Calculated properties

Crystal	Space group	Case	Method	Remark	Result	measured
ZnPb3O4	Amm2	-	DFT-PBEsol	doubtful: two programs disagree under PBEsol	volume 19 Å³ per atom	-
CaF2-type PtAl2	-	+2% [111] uniaxial strain	DFT (LDA)	-	volume 17 Å³ per atom	unstrained PtAl2 (Fm-3m): volume = 17.20 Å³/atom (diffraction)
HgTe	P3_221	-	r²SCAN+D3(BJ)	-	hole mass (harmonic mean over directions) 0.651 m_e	HgTe (zincblende, F-43m): hole mass = 0.4 m_e (300 K)
SrPtSb2O6	R3	-	PET-OMat-S (machine-learned potential)	doubtful: it relaxed to a cell whose proportions differ from the given one's by over 8%	lowest optical phonon at the zone centre (negative if imaginary) 27.37 cm⁻¹	-
Fe2Co5	R-3m	-	SevenNet-0 (machine-learned potential)	without LO-TO splitting	highest zone-center phonon frequency 359 cm⁻¹	-
Al7PSb6	I-4m2	under uniaxial strain of +1.5% in the [100] direction, other dimensions fixed	hybrid DFT (HSE06)	-	calculated smallest direct gap 1.364 eV; energy relative to the unstrained cell 2.093 meV/atom; uniaxial stress, positive in tension 1.623 GPa	-
NaBiSTe	R3m	-	optPBE-vdW	without LO-TO splitting	highest zone-center phonon frequency 192 cm⁻¹	-
In2Ga3As4Sb	I-4m2	-1% [100] uniaxial strain	DFT-PBEsol	-	volume 26 Å³ per atom	-
BaGa2GeO6	R3	R3-ordered, unlike-pair fraction 33%	DFT-PBEsol	-	calculated band gap 0.9 eV	-
FeCo2Ni	I-4m2	-	TM	doubtful: it includes the strain energy of another functional's geometry	formation energy 0.0 eV per atom	-
WVO4	I41md	-1.5% uniaxial strain along [100]	DFT (r2SCAN)	-	calculated band gap 0.0 eV	-
Cu2ScInO4	R-3m	-	SevenNet-l3i5 (machine-learned potential)	-	bulk modulus 125 GPa	-
HfPt2S2Se4	P3m1	at 1.5 gigapascals	HSE06+D3	-	change in volume -5.041 %	-
Cd2Be6S5Te3	P3m1	-	DFT (r2SCAN)	-	volume 20 Å³ per atom	-
Ti2RuSi2	P4/mbm	-	HLE17	-	density of states within about 0.2 eV of the Fermi level 0.666 states/eV per atom	-
Mg4NiO5	C2/m	moments aligned in the same direction	TASK	-	net magnetic moment 0.2 μB per atom	-
Zn4SeSTe2	Fmm2	-	DFT (r2SCAN)	-	energy relative to the I-4 order 17.13 meV/atom	-
KAlTe2	P4_2/m	(001)-plane biaxial strain: -1.5%	DFT (r2SCAN)	-	hole mass (harmonic mean over directions) 0.902 m_e; energy relative to the unstrained cell 1.023 meV/atom; mean in-plane stress, positive in tension -0.217 GPa	-
KScRu2O6	P4/mmm	at 3 GPa	MACE-MPA-0 (machine-learned potential)	-	volume 12 Å³ per atom	-
CO2	R-3c	at 3 GPa	HSE06+D3	-	change in volume -19.16 %	-
In3Al2N2P3	R3m	-	TASK	-	calculated band gap 0.0 eV	-
SnC14Si	R3m	-	DFT (r2SCAN)	-	density of states within about 0.4 eV of the Fermi level 0.081 states/eV per atom	-
WCu3	Pmmn	at the lattice parameters of TiCu3	BEEF-vdW	-	density of states within about 0.4 eV of the Fermi level 0.815 states/eV per atom	-
BiTeF	P3m1	-	rev-vdW-DF2	-	elastic constant C13 26.61 GPa; elastic constant C33 24.81 GPa; elastic constant C44 14.19 GPa; median energy of the optical transitions 3.267 eV; Poisson's ratio (Hill average) 0.301	-
TaNb2MoS8	P-6m2	-	MS-B86bl	-	density of states within about 0.4 eV of the Fermi level 0.511 states/eV per atom	-
Mo3Rh	Pm-3n	+1.5% biaxial strain in the (110) plane	hybrid DFT (HSE06)	-	density of states within about 0.2 eV of the Fermi level 0.780 states/eV per atom	-
W2Mo2S5Te3	P3m1	-2.4% [11-20] uniaxial strain	HSE06+D3(BJ)	-	calculated smallest direct gap 1.099 eV	-
CoTaMo4	Cmmm	-	DFT-PBEsol	-	formation energy 0.1 eV per atom	-
ZnInSiN3	Cc	-	hybrid DFT (HSE06)	-	density 5.859 g/cm³; mean distance to the nearest neighbour 1.845 Å; lattice constant a 9.748 Å; lattice constant b 5.637 Å; lattice constant c 5.164 Å; β of the conventional cell 90.08 °	-
MgIn2Se2S2	C2	-	DFT (LDA)	-	volume 25 Å³ per atom	-
Nb3S2Te4	P3m1	-	PBEsol+DMFT	-	largest lasting moment of a d shell in the paramagnet 0.296 μB; largest instantaneous moment of a d shell 1.756 μB; mass enhancement of the quasiparticles 1.146	-
Sn2BiAsSe2S3	Cm	-	DFT (r2SCAN)	-	formation energy -0.3 eV per atom	-